Simulation summary

Experiment gives Si0.5Ge0.5 (diamond-type random alloy, Fd-3m) a highest zone-centre phonon of 490 cm⁻¹ (film, 300 K, Raman scattering). PET-MAD-S 1.6 (machine-learned potential) predicts that wurtzite SiGe in P63mc (-2.25% uniaxial strain along [1-100], other dimensions held) (remark: without LO-TO splitting) has an ω_max(Γ) of 422 cm⁻¹. PET-OMat-S (machine-learned potential) gives Zn4As2S in P4/mmm (remark: without LO-TO splitting) an ω_max(Γ) of 231 cm⁻¹.